DFT results

| formula | symmetry | system | experiment | method | remark | result |
|---|---|---|---|---|---|---|
| SrMg | Pm-3m | - | - | DFT-PBE | - | V/N 36.6 Å³/atom |
| tetragonal Ge1 O4 Sn1 | P4̄2₁m | - | - | DFT-PBEsol | - | softest optical mode frequency at q = 0 (negative if unstable) 118.7 cm⁻¹ |
| orthorhombic Gd3 Ni3 Sb4 | Fdd2 | - | - | PBE+U | - | max. atomic spin moment m_s 6.920 μ_B |
| NbWSi4 | C2/m | -0.75% uniaxial strain along [010] | - | DFT-PBE | - | mean density of states in a window of roughly ±0.2 eV centred on E_F 0.268 states/eV per atom; strain energy 0.646 meV/atom; uniaxial tensile stress (negative in compression) -1.783 GPa |
| In2Ga2P3As | Cm | - | - | PET-OMat-S (machine-learned potential) | - | ΔH_f -0.29 eV per atom |
| Pb2HfTiO6 | Imm2 | - | - | DFT-PBEsol | - | ΔH_f -2.45 eV per atom |
| B20 NiSi | P213 | +1% biaxial strain in the (001) plane | unstrained NiSi (Pnma): volume 12.15 Å³/atom (diffraction) | DFT-PBE | - | V/N 11.6 Å³/atom |
| orthorhombic Mo2 Nb1 S8 W1 | Pmm2 | +1.5% shear strain between [100] and [001] | - | GFN1-xTB (tight binding) | - | calculated bandgap energy 0.00 eV |
| SnSi2Ge3 | Cc | -0.75% biaxial strain in the (001) plane | - | DFT-PBE | doubtful | electron effective mass 0.13 mₑ |
| hexagonal Mo1 S1 Se1 | P6̄m2 | -2.25% biaxial strain in the (0001) plane | - | GW (G0W0@PBE) | - | calculated minimum vertical band gap 1.575 eV |
| cubic CaTiO₃ | - | - | CaTiO3 (Pnma): band gap 3.5 eV (powder) | GW (G0W0@PBE) | - | calculated bandgap energy 3.43 eV |
| trigonal Ge5 Si1 | P3m1 | -2% biaxial strain in the (0001) plane | - | Tersoff (force field) | - | V/N 21.5 Å³/atom |
| rhombohedral As1 In5 P4 | R3m | +4.5% shear strain between [0001] and [1-100] | - | DFT-PBEsol | doubtful: the gap is so narrow that the bands may be inverted | hole effective mass (harmonic mean over directions) 0.066 mₑ |
| monoclinic Nb2 O8 Ti1 W1 | Cm | -1.5% uniaxial strain along [001] | - | SevenNet-0 (machine-learned potential) | - | V/N 13.9 Å³/atom |
| monoclinic In1 N4 Sc1 Y2 | P2/m | - | - | DFT-PBEsol | - | B_0 180 GPa |
| tetragonal Ba1 F1 Li1 Te1 | P4/nmm | - | - | PBE0 | - | calculated minimum vertical band gap 4.108 eV |
| monoclinic As2 Se3 | C2/m | +2% uniaxial strain along [001], other dimensions held | unstrained As2 Se3 (amorphous): optical gap 1.8 eV (approximate) | HSE06@PBE | doubtful: the k-points may have missed a band edge, or a crossing of bands | calculated bandgap energy 1.02 eV |
| orthorhombic N5 Nb1 Ta4 | Amm2 | -1% biaxial strain in the (001) plane | - | DFT-PBEsol | - | V/N 10.5 Å³/atom |
| cubic Fe1 Nb1 O6 Pb2 | Fm3̄m | spins alternating (001) planes | PbFe0.5Nb0.5O3 (alloy, rhombohedral perovskite, R3): ordered moment 2.55 μB (polycrystal, for Fe, 4.2 K, neutron diffraction) | DFT-PBE | - | max. atomic spin moment m_s 4.037 μ_B |
| rhombohedral Ge1 Sb2 Se2 Te2 | R3̄m | - | - | DFT-PBEsol | - | mean density of states in a window of roughly ±0.2 eV centred on E_F 0.430 states/eV per atom |
| tetragonal As1 Fe1 Mn1 | P4/nmm | - | a = 3.735, c = 6.035 Å (Cu2Sb type) | DFT-PBE | - | unit cell dimension a 3.732 Å; cell parameter along the c axis 5.842 Å; density ρ 7.582 g/cm3; average nearest-neighbor distance ⟨d_NN⟩ 2.406 Å |
| monoclinic Al1 Ga2 N4 Y1 | Pm | - | - | PET-OMAD-S+D3(BJ) (machine-learned potential) | - | softest optical mode frequency at q = 0 (negative if unstable) 106.1 cm⁻¹ |
| monoclinic ZrO2 | P21/c | - | density 5.82 g/cm³ (monoclinic), a = 5.147, b = 5.204, c = 5.313 Å (X-ray powder diffraction, on the paper's own axes) | DFT-PBE | - | density ρ 5.721 g/cm3; average nearest-neighbor distance ⟨d_NN⟩ 2.088 Å; unit cell dimension a 5.176 Å; b 5.228 Å; cell parameter along the c axis 5.364 Å; lattice parameter β (conventional cell) 99.68 degrees |
| hexagonal B1 C1 Co1 | P6̄m2 | - | - | MACE-MPA-0 (machine-learned potential) | without LO-TO splitting | ω_max(Γ) 738 cm⁻¹ |